Calculated properties

DFT (PBEsol) predicts that LiLa2CuO2S2 in P-4m2 (biaxially strained by +0.8% in the (100) plane) has a theoretical electronic band gap of 2.00 eV.

r2SCAN meta-GGA gives Ag2GaBTe3Se in P1 a theoretical electronic band gap of 1.12 eV.

HSE06 hybrid DFT gives CdZnSn2SbP3 in P1 (at 8 gigapascals) a theoretical electronic band gap of 1.25 eV.

HISS predicts that MnAl in P4/mmm (at 10 GPa) has a theoretical electronic band gap of 0.00 eV.

HSE06 hybrid DFT predicts that Fe6IrRh2Au3 in C2/m has a theoretical electronic band gap of 0.00 eV.

HSE03 gives molybdenum triboride in R-3m a theoretical electronic band gap of 0.00 eV.

r2SCAN-L predicts that Ti3SnO8 in P-43m has a theoretical electronic band gap of 2.31 eV.

HSE06@PBE gives WSTe in R3m (at 1 gigapascals) a theoretical electronic band gap of 0.92 eV.

mBJ gives zinc germanate in I-42d a theoretical electronic band gap of 3.99 eV. As measured, Zn2GeO4 (R-3) has a band gap of 4.4 eV (powder, diffuse reflectance).

DFT (PBEsol) predicts that BaGa2As2O7 in R32 has a theoretical electronic band gap of 4.02 eV.

HISS predicts that MgTi2Au3 in P4/mmm has a theoretical electronic band gap of 0.00 eV.

B3PW91 predicts that Cs3NaTe in Pm-3m has a theoretical electronic band gap of 1.15 eV.

HSE06 hybrid DFT gives LuPdP in Amm2 a theoretical electronic band gap of 0.00 eV.

rev-vdW-DF2 gives BaSr2Sc3Sn3H3 in R32 a theoretical electronic band gap of 0.00 eV.

rev-vdW-DF2 gives W4Nb3Mo in Cm ((001) in-plane biaxial strain of +1.5%, no out-of-plane cell relaxation) a theoretical electronic band gap of 0.00 eV.

HSE06 hybrid DFT gives Sr3Zn3BiAs2H3 in R3 (at 7.5 gigapascals) a theoretical electronic band gap of 1.82 eV.